Calculated properties

1T'-molybdenum ditelluride was studied in PBE+D3(BJ), where its formation enthalpy equals -0.26 eV per atom. In the lab, MoTe2 (P21/m) shows a formation enthalpy of -84 kJ/mol, or -0.2902 eV/atom (powder, 298.15 K, quoted from O'Hare and Hope). Within PET-OMat-S (machine-learned potential), RuNiGeSi in P2_1, no. 4 is found to have a lowest ω_opt(Γ) (< 0 if imaginary) of 109.8 cm⁻¹. Within revPBE, a neutral O interstitial in BST50 in Pm, no. 6 (supercell of 30 atoms) is found to have a calculated largest gap near EF of 1.941 eV and a calculated occupied-unoccupied gap of 1.941 eV. Experiment gives BaSrTi2O6 (alloy, Pm-3m) a band gap of 3.46 eV (film, optical absorption edge). C replacing N (next to 2 Al and 2 Ga) in GaAl2N3 in P2, no. 3 (on 1 of 12 sublattice sites) was studied in DFT-LDA (remark: doubtful: it includes the strain energy of another functional's geometry), where its ΔE_sub equals 4.71 eV. K2TaNbO6 in Fm-3m, no. 225 was studied in GGA-PBEsol, where its unit cell dimension a equals 7.976 Å. the (001) lithium fluoride surface (thickness t = 9.8 Å) was studied in PBE+D3(BJ), where its ionization potential (IP) equals 7.80 eV. When LiF (Fm-3m) is measured, the ionisation energy is 12.3 eV (approximate; called work function, vacuum level to valence band top). PdNiGeSi in P21/m was studied in GGA-PBEsol, where its unit cell dimension a equals 5.411 Å, its unit-cell parameter b equals 3.428 Å and its length of lattice vector c equals 5.989 Å. A neutral As-site vacancy (site 2 of 6) in ordered Ga0.5Al0.5As in P3m1, no. 156 (36-atom cell, chemical potentials of the pure elements) was studied in PET-OMat-S+D3(BJ) (machine-learned potential), where its formation energy equals 3.65 eV. Within HSE06@PBE, a neutral Al-site vacancy in ordered Ga0.5Al0.5N in Pmc2_1, no. 26 (supercell of 32 atoms) is found to have a calculated largest gap near EF of 2.306 eV, a calculated occupied-unoccupied gap of 0.976 eV, a total magnetic moment per cell of 3 μ_B and a largest atomic spin magnetic moment of 0.228 μ_B. Within DFT-LDA, a neutral Na-on-Si antisite in NaSi2 in P4132 (24-atom cell, Na-rich) (remark: doubtful: it includes the strain energy of another functional's geometry) is found to have a formation energy of 1.05 eV. Within PBE+D3, Pb replacing Al in ordered In1.5Al0.5O3 in R3, no. 146 (on 1 of 4 sublattice sites) (remark: doubtful) is found to have a total magnetic moment per cell of 0.481 μ_B and a largest atomic spin magnetic moment of 0.221 μ_B. Within DFT-LDA, the (010) CoFe2 surface in Cmmm, no. 65 (thickness t = 11.8 Å) is found to have a nearest-neighbor distance averaged over all atoms of 2.372 Å, a film thickness measured between the outermost atomic centers of 9.801 Å and a shortest nearest-neighbor distance of 2.326 Å. A neutral O-site vacancy (next to 3 Al) in GaAlO3 in Cm, no. 8 (30-atom cell, chemical potentials of the pure elements) was studied in r²SCAN, where its formation energy equals 7.08 eV. Within GGA-PBEsol, the (0001) MoPb2 surface in P6_222, no. 180 (thickness t = 10.1 Å) is found to have a calculated band gap of 0.00 eV. Within r²SCAN, a neutral As-site vacancy (site 3 of 6) in In5AlAs6 in P3m1, no. 156 (supercell of 36 atoms) (remark: doubtful) is found to have a total magnetic moment per cell of 1 μ_B. A neutral Ti-on-Mo antisite defect (next to 6 Si) in ZrTi3Mo4Si8 in C2, no. 5 (supercell of 32 atoms) was studied in GGA-PBE, where its DOS within ~0.4 eV of EF equals 0.640 states/eV per atom.